We ran rev-vdW-DF2 on PdGeSe$_4$ (P2/m, monoclinic) (under biaxial strain of +2% in the (100) plane) and found that its V/N is 23 Å³/atom. When Au3NbSeTe3 (R3m) is calculated with DFT-r2SCAN, the V/N is 30 Å³/atom. We ran DFT-PBEsol on Al$_5$NiFe$_4$ (P4/mmm, tetragonal) and found that its V/N is 12 Å³/atom. When Co$_4$VTi (F-43m, cubic) is calculated with DFT-PBEsol, the V/N is 11 Å³/atom. We ran optB88-vdW on W$_5$Mo$_2$ (R-3m, rhombohedral) and found that its V/N is 16 Å³/atom. When AlCdZnRh$_4$Ti (P4mm, tetragonal) (+2% uniaxial deformation along [001]) is calculated with SevenNet-0 (machine-learned potential), the V/N is 15 Å³/atom. We ran DFT-r2SCAN on Ni$_3$Pt$_2$B$_2$ (C2/m, monoclinic) (pressurized to 1.5 GPa) and found that its V/N is 10 Å³/atom. We ran DFT-r2SCAN on BeK$_4$AsP (R3m, rhombohedral) and found that its V/N is 33 Å³/atom. When C20H8N2S4 (P21) (at 1.5 GPa) is calculated with rev-vdW-DF2, the V/N is 11 Å³/atom. Experiment gives C20H8N2S4 (P21) at ambient pressure a volume of 12.16 Å³/atom (298 K, diffraction). We ran PET-OMAD-S (machine-learned potential) on Ca2Cu2AsSb (Pmmn) and found that its V/N is 21 Å³/atom. We ran WC on Sb$_2$Al$_3$PAs$_4$ (Imm2, orthorhombic) and found that its V/N is 27 Å³/atom. We ran DFT-r2SCAN on B20 MnSi (pressurized to 15 GPa) (remark: doubtful) and found that its V/N is 11 Å³/atom. Experiment gives MnSi (P213) at ambient pressure a volume of 11.82 Å³/atom (diffraction). We ran DFT-PBEsol on PbGe$_2$Si$_5$ (Pmm2, orthorhombic) (pressurized to 4 GPa) and found that its V/N is 22 Å³/atom. When Al5As4Sb (I-4) is calculated with DFT-PBEsol, the V/N is 24 Å³/atom. We ran DFT-PBEsol on Co$_3$RhC (Pm-3m, cubic) and found that its V/N is 10 Å³/atom. When ordered Hg$_{0.75}$Mg$_{0.25}$S (Amm2, orthorhombic) is calculated with CHGNet 0.3.0 (machine-learned potential), the V/N is 26 Å³/atom. We ran r2SCAN+rVV10+SOC on PSiF$_7$ (P-1, triclinic) and found that its V/N is 14 Å³/atom. When C$_2$N$_4$O$_4$Se$_3$ (C2/c, monoclinic) is calculated with rVV10, the V/N is 16 Å³/atom. We ran DFT-r2SCAN on Al$_4$Pt$_3$IrSr$_2$ (P-4m2, tetragonal) and found that its V/N is 19 Å³/atom. We ran DFT-r2SCAN on Zn$_2$Au$_3$Cu$_3$Ba$_8$ (Fmm2, orthorhombic) (Fmm2 site ordering, fraction of unlike pairs = 25%) and found that its V/N is 34 Å³/atom. We ran DFT-r2SCAN on ZnWO4 (P2/c) (at 10 GPa) and found that its V/N is 10 Å³/atom. In the lab, ZnWO4 (P2/c) at ambient pressure shows a volume of 11.03 Å³/atom (diffraction). When PtSnS$_4$ (P3m1, trigonal) (under biaxial strain of -3% in the (0001) plane) is calculated with PET-OMAD-S+D3(BJ) (machine-learned potential) (remark: doubtful: it relaxed to a cell whose proportions differ from the given one's by over 8%), the V/N is 18 Å³/atom. We ran r2SCAN+rVV10 on alpha′-CoFe and found that its V/N is 11 Å³/atom. Experiment gives CoFe (Pm-3m) a volume of 11.66 Å³/atom (diffraction). We ran GFN1-xTB (tight binding) on Al$_7$P$_2$As$_3$Sb$_2$ (R3m, rhombohedral) and found that its V/N is 22 Å³/atom. When CdKCO$_3$F (P-6m2, hexagonal) (pressurized to 6 GPa) is calculated with PET-MAD-S 1.6 (machine-learned potential), the V/N is 13 Å³/atom. When CdKCO3F (P-6m2) at ambient pressure is measured, the volume is 14.44 Å³/atom (293 K, diffraction). When Hg$_3$MnSe$_4$ (P-43m, cubic) (ferromagnetic order) is calculated with DFT-r2SCAN, the V/N is 28 Å³/atom. When Pd$_7$Co (I4/mmm, tetragonal) is calculated with PET-OMat-S (machine-learned potential), the V/N is 15 Å³/atom. When PdNi2In (P4/mmm) (+1% biaxial strain in the (001) plane) is calculated with DFT-r2SCAN, the V/N is 14 Å³/atom. We ran DFT-PBEsol on CuGeF$_4$ (C2/c, monoclinic) (pressurized to 6 GPa) and found that its V/N is 12 Å³/atom. When AlTlCd$_2$Cl$_4$ (Cm, monoclinic) is calculated with DFT-r2SCAN, the V/N is 30 Å³/atom. When TaV$_5$ (P-62m, hexagonal) is calculated with DFT-r2SCAN, the V/N is 14 Å³/atom. When n-decane (C$_{10}$H$_{22}$) (pressurized to 1.5 GPa) is calculated with rVV10, the V/N is 7 Å³/atom. Experiment gives C10H22 (P-1) at ambient pressure a volume of 7.93 Å³/atom (150 K, diffraction).